First-principles data

PdCoGe (P4/nmm, tetragonal), on the lattice of TiPdGe by AM05 -> calculated energy gap 0.00 eV
NiCo4Rh (P3m1, trigonal), at 6 GPa by DFT (PBE) -> calculated energy gap 0.00 eV
ordered Ga0.75Al0.25N (Pm, monoclinic), +2.4% uniaxial strain along [010], other dimensions held by HSE06@PBE -> calculated energy gap 3.52 eV; vs experiment: Ga0.75Al0.25N (alloy): optical gap = 4.2 eV (film, nanostructure, 10 K, approximate absorption edge, waveguide layer in GaN quantum dot heterostructure, photoluminescence excitation)
BiPF10 (P-1, triclinic), +1% biaxial strain in the (010) plane by HSE06@PBE -> calculated energy gap 3.93 eV
Nb5Ge3 (I4/mcm, tetragonal), -1.5% biaxial strain in the (110) plane by DFT (PBE) -> calculated energy gap 0.00 eV; vs experiment: unstrained Nb5Ge3 (I4/mcm): band gap = 0 eV (a metal, no gap)
Si2GeO6 (C2, monoclinic) by GW (G₀W₀@PBE) -> calculated energy gap 7.94 eV
ZnKAs (P63mc, hexagonal) by TPSS -> calculated energy gap 0.23 eV
PtSTe (Cm, monoclinic), +3% uniaxial strain along [010] by DFT (PBEsol) -> calculated energy gap 0.00 eV
GeSiN2O (Cc, monoclinic), +1.5% biaxial strain in the (001) plane by PBE0@PBE -> calculated energy gap 5.69 eV
MnTe (P63/mmc, hexagonal), +2% biaxial strain in the (0001) plane by WC -> calculated energy gap 0.00 eV; vs experiment: MnTe (P63/mmc): band gap = 1.3 eV (roughly, an indirect gap, at liquid-helium temperature, on a bulk sample)
Sn2VS6 (P-3m1, trigonal), +2% biaxial strain in the (0001) plane by PBE+D3(BJ) -> calculated energy gap 0.00 eV
Al3P2Sb (P3m1) by HSE06 hybrid DFT -> calculated energy gap 0.76 eV
PbFCl-type BaFI, +0.8% uniaxial strain along [100] by DFT (PBEsol) -> calculated energy gap 3.74 eV
Al2AsSb (P-4m2), +3% biaxial strain in the (001) plane by PW91+SOC -> calculated energy gap 0.45 eV
WTi (Pm-3m, cubic) by rSCAN -> calculated energy gap 0.00 eV
Al3Ga3As2Sb4 (Cm, monoclinic), -2.4% biaxial strain in the (100) plane by MS2 -> calculated energy gap 0.45 eV